DFT results

crystal & symmetry & case & theory & remark & result & lab value \\
\hline
orthorhombic intermetallic NiPt & Amm2 & uniaxially strained by +1% along [001] & DFT-PBEsol & - & density of states within about 0.2 eV of the Fermi level 1.681 states/eV per atom; spin polarisation near the Fermi level -64.82 %; largest spin moment on one atom 0.790 μB; energy relative to the unstrained cell 0.928 meV/atom; uniaxial stress, positive in tension 2.147 GPa & unstrained Ni0.5Pt0.5 (alloy, Fm-3m): ordered moment 0.28 μB (for Ni, magnetic diffuse neutron scattering) \\
rhombohedral intermetallic MnNi2Al4 & R-3m & - & SevenNet-0 (machine-learned potential) & - & lowest optical phonon at the zone centre (negative if imaginary) 109.7 cm⁻¹ & - \\
tetragonal intermetallic Ba2Au4Zn3Ga & P-4m2 & biaxially strained by +4.5% in the (001) plane, cell otherwise fixed & mBEEF & - & density of states within about 0.2 eV of the Fermi level 0.385 states/eV per atom & - \\
KAlTe2 & P42/m & - & AM05 & - & hole mass (harmonic mean over directions) 0.914 m_e & - \\
monoclinic strontium magnesium gallium arsenide Sr2MgGa2As4 & C2/m & - & DFT-HSE06 & doubtful & theoretical band gap 0.26 eV & - \\
trigonal HgAsSb & P3m1 & - & RPA@r2SCAN & doubtful: it includes the strain energy of another functional's geometry & energy of formation 0.10 eV per atom & - \\
tetragonal BeMgSi2As4 & I-4 & - & MN15 & - & theoretical smallest direct gap 2.972 eV & - \\
triclinic C14H14F2N2OZn & P-1 & - & r2SCAN+D3(BJ) & - & mean electron mass 2.95 electron masses & - \\
rhombohedral potassium yttrium indium chloride KYIn2Cl6 & R3 & strained +3% in shear between [1-100] and [0001] & DFT-HSE06 & - & theoretical smallest direct gap 4.776 eV; energy relative to the unstrained cell 0.543 meV/atom; shear stress 0.163 GPa & - \\
tetragonal intermetallic Ag7Ni2 & I4/mmm & input symmetry Immm & DFT-r2SCAN & - & density of states within about 0.2 eV of the Fermi level 0.458 states/eV per atom; largest spin moment on one atom 0.585 μB; energy relative to the I4/mmm structure -71.77 meV/atom & - \\
tetragonal indium gallium phosphide In4GaP5 & I-4 & - & SevenNet-l3i5+D3(BJ) (machine-learned potential) & - & lowest optical phonon at the zone centre (negative if imaginary) 79.11 cm⁻¹ & - \\
orthorhombic Hg3Pb2S4Se & Imm2 & - & DFT-HSE06 & - & energy of formation -0.25 eV per atom & - \\
Ga2Al3O8 & C2/m & -1.5% uniaxial strain along [100] & SG4 & - & density of states within about 0.4 eV of the Fermi level 0.383 states/eV per atom & - \\
tetragonal magnesium cobalt germanide MgCo2Ge & P4/mmm & - & MACE-MPA-0 (machine-learned potential) & - & volume 12.4 Å³ per atom & - \\
tetragonal CuAgPS4 & I-4 & +1.5% biaxial strain parallel to (001) & DFT-PBEsol & doubtful: the average over energy may be far from the value at the Fermi level itself, and can even change the other way & density of states within about 0.2 eV of the Fermi level 0.617 states/eV per atom & - \\
tetragonal intermetallic Cr3Pd4 & I4/mmm & - & r2SCAN-L & - & volume 13.6 Å³ per atom & - \\
tetragonal intermetallic WPd6Ga & P4/mmm & - & DFT-PBEsol & - & volume 14.5 Å³ per atom & - \\
BiGaCl6 & R-3 & - & DFT-r2SCAN & - & energy of formation -1.14 eV per atom & - \\
orthorhombic sodium cadmium bromide Na2CdBr4 & Cmmm & -2.25% strain along the [001] axis, no transverse cell relaxation & mTASK & - & median energy of the optical transitions 11.85 eV & - \\
hexagonal intermetallic Hf6CrSn2 & P-62m & +3.6% biaxial strain parallel to (10-10) & DFT-PBEsol & - & density of states within about 0.2 eV of the Fermi level 0.802 states/eV per atom; energy relative to the unstrained cell 20.34 meV/atom; mean in-plane stress, positive in tension 4.937 GPa & - \\
Co5Cu4 & I4/mmm & - & rSCAN & - & net moment 1.03 μB per atom & - \\
Fe2CoPd3Ni2 & R3m & - & MACE-MPA-0 (machine-learned potential) & - & lowest optical phonon at the zone centre (negative if imaginary) 45.47 cm⁻¹ & - \\
triclinic C48H20Cl4 & P-1 & 2 GPa & rVV10 & - & volume 9.3 Å³ per atom & C48H20Cl4 (P-1) at ambient pressure: volume 10.75 Å³/atom (200 K, diffraction) \\
La2TiZnAs2O2 & P-4m2 & - & DFT-PBEsol & - & volume 18.6 Å³ per atom & - \\